Simulation summary

Calculations on hcp Dy [P63/mmc] with BLYP yield a lattice constant a of 3.654 Å and a lattice constant c of 5.685 Å. In the lab, Dy (P63/mmc) shows a = 3.59 Å (hexagonal).

With mBJ, we obtain for KBiSe2 [R-3m] (cell and ions relaxed in r2SCAN+rVV10) a calculated least direct gap of 2.10 eV. As measured, KBiSe2 (alloy, Fm-3m) has a band gap of 0.84 eV (diffuse reflectance).

Calculations on Nb3Se5Cl7 [P21/m] with LDA yield a formation energy of -1.1 eV/atom.

With r2SCAN, we obtain for TlTiO(PO4) [Pna21] a lattice constant a of 12.955 Å, a lattice constant b of 6.502 Å and a lattice constant c of 10.562 Å. In the lab, it shows a = 12.906, b = 6.468, c = 10.519 Å (293 K, diffraction, on the paper's own axes).